crystal, space group, method, remark, E_f [eV atom⁻¹], experiment
sodium phosphide (Na3P), P6/mmm, DFT (LDA), -, -0.30, "Na3P (Na3As type, P63/mmc): formation enthalpy = -32 kcal/mol"
ScZrGa4, F-43m, DFT-r2SCAN, -, -0.55, -
TaTiSi4, C2/m, SG4, -, -0.57, -
Ca3SeSi3, Cmmm, DFT-HSE06, -, -0.45, -
BaCaMg6La4, I4/mmm, DFT (LDA), doubtful: it includes the strain energy of another functional's geometry, -0.05, -
cubic niobium stannide, -, MS2, doubtful: it includes the strain energy of another functional's geometry, -0.28, "NbSn0.3333 (alloy, Pm-3n): formation enthalpy = -21.59 kJ/mol (298 K, Knudsen effusion mass spectrometry at high temperature)"
CdHg2S2Se, R3m, PET-OMAD-S (machine-learned potential), -, -0.32, -
BAlNP, Pmc2_1, DFT-PBEsol, -, -0.44, -
Rb2AgF5, P4/mmm, DFT-HSE06, -, -1.96, -
Cs2NaInBr5Cl, I4mm, DFT-PBEsol, -, -1.57, -
HgPb2I4, C2/m, PET-OMAD-S (machine-learned potential), -, -0.61, -
In3AlBi4, R3m, DFT-HSE06, -, -0.05, -
LaSc2Br3At6, Cm, DFT (LDA), -, -1.46, -
YPt2Pd, P4/mmm, DFT-PBEsol, -, -0.95, -
Hf3Ru2Ir, P4/mmm, DFT (LDA), doubtful: it includes the strain energy of another functional's geometry, -0.80, -
Ca2PdPt, Fm-3m, DFT-HSE06, -, -0.85, -
Y2HfIn2, Immm, DFT-PBEsol, -, -0.28, -
iridium diboride (IrB2), Pmmn, DFT-PBEsol, -, -0.12, -
Ta3Ti2N5, P-6m2, SevenNet-0 (machine-learned potential), -, -1.25, -
Hf4Al2CF, P-3m1, DFT-HSE06, doubtful: it includes the strain energy of another functional's geometry, -0.78, -
aluminium tantalate (AlTaO4), Cmmm, DFT-r2SCAN, -, -3.15, -
NbIr2Cu, I4/mmm, optB88-vdW, doubtful: it includes the strain energy of another functional's geometry, -0.42, -
Ba2TaS2Se2, I4/mmm, TPSS, -, -1.69, -
Sc4In3N7, R3m, BEEF-vdW, -, -0.91, -
NbTi3Ge2, I4mm, DFT (LDA), -, -0.64, -
CaAl2La, Fm-3m, vdW-DF-cx, doubtful: it includes the strain energy of another functional's geometry, -0.31, -
Na2KPdCl5F, Cm, DFT-HSE06, -, -1.46, -
Zn4SSe2Te, Amm2, SCAN, doubtful: it includes the strain energy of another functional's geometry, -0.70, -
InNbO3, P4mm, DFT-r2SCAN, doubtful: it relaxed to a cell whose proportions differ from the given one's by over 8%, -2.25, -
GeAlSbSe, P3m1, DFT (LDA), -, -0.27, -
Al4AsBi3, Pmm2, PBEsol+D3(BJ), doubtful: it includes the strain energy of another functional's geometry, 0.09, -
Cd3Zn2Te5, I-4m2, r2SCAN+rVV10, -, -0.51, -